Calculated properties

Ti3MoSi3Ge (Pm), +1% biaxial strain in the (001) plane; PET-MAD-S 1.6 (machine-learned potential); V/N 15.3 A^3/atom
ScAlO$_3$ (scandium orthoaluminate) (Cm), [001] axis strained uniaxially by -2.4%; PBEsol; unit cell dimension a 12.70 Å; lattice parameter b 3.109 Å; lattice parameter c 5.772 Å; ρ 3.626 g cm⁻³; average distance from each atom to its closest neighbor 1.858 Å; shortest O nearest-neighbour distance 1.779 Å [expt.: unstrained ScAlO3 (perovskite, Pnma): density = 4.28 g/cm³]
ordered GaP$_{0.5}$As$_{0.5}$ (P3m1), under +3% shear between [11$\bar{2}$0] and [1$\bar{1}$00]; HSE06@PBE; computed direct band gap 1.494 eV [expt.: GaP0.5As0.5 (alloy, F-43m): smallest direct gap = 2.04 eV (polycrystal, 1e+17 carriers per cm³, 300 K, electroreflectance)]
SnO$_2$ (stannic oxide) (Fddd); HSE06@PBE; computed direct band gap 3.740 eV [expt.: SnO2 (P42/mnm): band gap = 3.47 eV (298 K)]
TaW$_4$GeSi$_9$ (I4mm), (001) plane strained biaxially by -0.5%; PBE; (001) out-of-plane strain 0.200 %
GaB$_3$N$_2$Sb$_2$ (Pmm2); rVV10; ρ 4.854 g cm⁻³; average distance from each atom to its closest neighbor 1.712 Å; unit cell dimension a 3.447 Å; lattice parameter c 5.929 Å; d$_{avg}$ (Sb site to first-shell neighbours) 2.217 Å
NbMoRu2 (P4/mmm), +0.75% biaxial strain in the (100) plane; PBEsol (remark: without LO-TO splitting); highest-frequency Γ mode without LO–TO splitting 207 1/cm
W$_4$PCl (P4mm); PBE; DOS within ~0.2 eV of E$_F$ 0.683 states/eV per atom
Pb$_2$BiNbO$_6$ (P4/mmm); revPBE; DOS within ~0.2 eV of E$_F$ 0.219 states/eV per atom
Au$_8$O$_3$S (P$\bar{4}$2m), +1.6% biaxial strain parallel to (001), zero out-of-plane strain; PBEsol; computed direct band gap 0.319 eV
ordered Ga$_{1.5}$Al$_{0.5}$NAs (Cmm2); PBEsol; DOS within ~0.2 eV of E$_F$ 0.135 states/eV per atom
tetragonal perovskite barium titanium oxide, (100) plane strained biaxially by -1.5%; B3LYP; computed direct band gap 3.804 eV [expt.: unstrained BaTiO3 (tetragonal, P4mm): smallest direct gap = 3.05 eV (single crystal, 298 K, from k^2 extrapolation, optical absorption edge)]
Ge$_3$SSe$_2$ (Immm); PBEsol; unit cell dimension a 3.879 Å; lattice parameter b 5.494 Å; lattice parameter c 11.64 Å; ρ 5.462 g cm⁻³; average distance from each atom to its closest neighbor 2.717 Å
Re1 S8 Ti2 W1 (P3m1); rev-vdW-DF2 (remark: doubtful); DOS within ~0.4 eV of E$_F$ 0.343 states/eV per atom; spin polarisation in the vicinity of the Fermi level 11.26 %
ordered PbZr$_{0.5}$Ti$_{0.5}$O$_3$ (R3m); revPBE; computed electronic band gap 2.52 eV
TaGa (P4/mmm); PBEsol (remark: without LO-TO splitting); highest-frequency Γ mode without LO–TO splitting 228 1/cm
ordered AgGa$_{0.5}$Al$_{0.5}$O$_2$ (C2/m), same cell size and shape as Na$_2$GaAlO$_4$; PBEsol; conduction-band effective mass 0.25 m_e
rutile-type cobalt difluoride, (001) plane strained biaxially by +1.6%; PBEsol; V/N 11.5 A^3/atom [expt.: unstrained CoF2 (P42/mnm): volume = 11.69 Å³/atom (diffraction)]
HfCo2 (Fd-3m), at 9 GPa; PET-OMAD-S (machine-learned potential); V/N 12.4 A^3/atom [expt.: HfCo2 (Fd-3m) at ambient pressure: volume = 13.68 Å³/atom (diffraction)]
MgHfTa$_2$O$_8$ (P2); MACE-MPA-0 (machine-learned potential); V/N 11.9 A^3/atom
Zn2SSe (Cm), +1% biaxial strain in the (100) plane; PBEsol; harmonic mean of the directional hole effective masses 0.285 m_e; strain energy E$_s$ 1.835 meV atom⁻¹; mean in-plane stress (negative in compression) 1.404 GPa
ordered Ge$_{0.75}$Si$_{0.25}$ (P$\bar{4}$m2); PBEsol; Hill-averaged shear modulus G$_H$ 52.80 GPa; aggregate Young's modulus Y (VRH) 128.0 GPa; C11 151.7 GPa; C12 23.14 GPa; C13 47.91 GPa
BaBrI (F-43m), at 4 GPa; PBEsol; unit cell dimension a 7.611 Å; ρ 5.185 g cm⁻³; average distance from each atom to its closest neighbor 3.296 Å; average of the 8 shortest interatomic distances from the Ba site 3.296 Å [expt.: BaBrI (Pnma): density = 5.2 g/cm³ (single crystal, Eu-doped)]
GaSe (gallium(II) selenide), 2D sheet, same cell size and shape as GaTe; HSE06; computed electronic band gap 1.07 eV